Computed values

Within HSE06+D3, triclinic WBS₄ (space group P1, No. 1) is found to have a formation energy of -0.65 eV atom⁻¹. rhombohedral KTi₄N₅ (space group R3̄m, No. 166) was studied in r2SCAN, where its modulus of rigidity equals 125 GPa and its Young's modulus (Y) equals 309 GPa. Within r²SCAN+U, MoO3 (space group R3c) is found to have an atomic volume of 13.4 Å^3/atom. Experiment gives MoO3 (Pnma) a volume of 12.69 Å³/atom (diffraction). rhombohedral Mg₃Hf₄N₈ (space group R3̄m, No. 166) was studied in r2SCAN, where its formation energy equals -1.36 eV atom⁻¹. tetragonal gallium sesquisulfide (Ga₂S₃) (space group I4̄, No. 82) was studied in DD-r²SCANH with spin-orbit coupling, where its offset of the lowest direct gap above the band gap computed with DD-r²SCANH equals 0.01 eV. The (211) surface plane of monoclinic Sc₄V₆C₉ (space group P2/m, No. 10) was studied in r2SCAN, where its vacuum work function equals 3.78 eV. Within r2SCAN, TiNi6Pt4ZnAl8 (space group I4/mmm) is found to have a computed E_gap of 0.00 eV. orthorhombic NbMo₃B₅ (space group Cmcm, No. 63) was studied in r2SCAN, where its formation energy equals -0.60 eV atom⁻¹. orthorhombic CaTiN₂ (space group Pmmn, No. 59) was studied in r2SCAN, where its atomic volume equals 13.3 Å^3/atom. Measurements on it find a volume of 13.41 Å³/atom (293 K, diffraction). P on S's site in In4TiS4 (space group P21/c) was studied in the study of a defect (r²SCAN+rVV10, against HSE06's band edges), where its defect formation energy (DFE) with EF at the center of the band gap, under defect-favoring growth conditions equals 0.29 eV. rhombohedral BaAc₂O₄ (space group R3̄m, No. 166) was studied in r²SCAN+rVV10, where its total magnetic moment per atom equals 0.00 μB/atom. Within an optimally tuned hybrid (PBE-based), triclinic Na₁₅CuSi₁₆O₁₆N₁₆ (space group P1, No. 1) is found to have a tuned fraction of short-range exact exchange of 36.8 % and a Wannier function spread (tuning orbital) of 0.52 Å². Ba2Nb7O10 (space group I4/mmm) was studied in r2SCAN, where its volumetric mass density equals 6.83 g/cm^3, its formation energy ΔEcp relative to the most competing phases equals 61 meV per atom, its crystal binding energy relative to isolated atoms equals 6.63 eV atom⁻¹ and its DOS(EF) equals 0.19 per eV per atom. Within the study of doping limits (r²SCAN+rVV10, against HSE06's band edges), orthorhombic Zn₅Te₄S (space group Imm2, No. 44) is found to have a depth of the n-type pinning level below the bottom of the conduction band of 0.34 eV, a VBM-referenced Fermi energy at the hole-doping limit of -0.70 eV and a max(n-type doping limit below CBM, p-type doping limit above VBM) of 0.34 eV. Within r2SCAN, the (100) surface plane of tetragonal Ag₈NbP₇N₁₆ (space group P4̄, No. 81) (remark: may be polar) is found to have a specific surface energy of 1.39 J m-2. triclinic GdBi₁₁O₁₂(SO₃)₆ (space group P1, No. 1) was studied in r2SCAN, where its bulk elastic modulus equals 61 GPa. orthorhombic MgZn₂Cl₆ (space group I2₁2₁2₁, No. 24) was studied in r²SCAN+rVV10, where its bulk elastic modulus equals 15 GPa. Within r²SCAN+rVV10, double perovskite Ba2YBiO6 (space group Fm-3m) is found to have a modulus of rigidity of 78 GPa and a Young's modulus (Y) of 196 GPa. Within r2SCAN, cubic strontia (SrO) (space group Pm3̄m, No. 221) is found to have a total magnetic moment per atom of 0.00 μB/atom. Within r2SCAN, tetragonal Ba₂Ta₇O₈S₂ (space group I4/mmm, No. 139) is found to have a bulk elastic modulus of 141 GPa. The (0001) surface of Hg3(BF4)2F4 (space group R-3) was studied in r²SCAN+rVV10 (remark: about 2.1 eV less on a face of like energy), where its semi-local DFT ionization potential (IP) equals 10.85 eV and its electron affinity Eea calculated with a semilocal XC functional equals 8.51 eV. The (320) surface plane of cubic BiP₇ (space group P2₁3, No. 198) was studied in r2SCAN (remark: perhaps lowered by a distortion), where its specific surface energy equals 0.26 J m-2. Within r²SCAN+rVV10, tetragonal CuGaGeSiP₄ (space group I4̄, No. 82) is found to have a volumetric mass density of 3.97 g/cm^3, a formation energy ΔEcp relative to the most competing phases of 2 meV per atom and a crystal binding energy relative to isolated atoms of 4.08 eV atom⁻¹. trigonal Ac₈Mg₇Ir₄ (space group P3̄, No. 147) was studied in r²SCAN+rVV10, where its atomic volume equals 32.8 Å^3/atom. Within r2SCAN, monoclinic BaLaY₄O₈ (space group P2₁/m, No. 11) is found to have a modulus of rigidity of 66 GPa and a Young's modulus (Y) of 169 GPa. Within OFR2, C14 ZrAl2 (space group P63/mmc) is found to have a computed E_gap of 0.00 eV. As measured, ZrAl2 (P63/mmc) has a band gap of 0 eV (a metal, no gap). Within r²SCAN+rVV10, BaGe (space group I41/amd) is found to have a modulus of rigidity of 18 GPa and a Young's modulus (Y) of 46 GPa. Within r²SCAN+rVV10, monoclinic FeTaSb₇(BF₄)₇F₃₆ (space group Pm, No. 6) is found to have an atomic volume of 12.8 Å^3/atom. Within r2SCAN, orthorhombic VFe₃B₄ (space group Pmm2, No. 25) is found to have a maximum magnetic moment on an individual atom of 2.12 μB, a saturation magnetization of 1.09 T, an absolute spin polarisation at the Fermi level of 30 % and an energy change from FM to the most stable non-FM ordering of 32 meV per magnetic atom. The (100) surface of NaCu4Cd7 (space group P4/mbm) was studied in PBEsol, where its vacuum work function equals 3.76 eV. Within r2SCAN, tetragonal NbCu₃Pb₁₀ (space group I4/m, No. 87) is found to have a bulk elastic modulus of 54 GPa. hexagonal Y₃Zr₃CoSn₂ (space group P6̄2m, No. 189) was studied in r2SCAN, where its volumetric mass density equals 6.25 g/cm^3, its formation energy ΔEcp relative to the most competing phases equals 109 meV per atom, its crystal binding energy relative to isolated atoms equals 4.99 eV atom⁻¹ and its DOS(EF) equals 0.54 per eV per atom.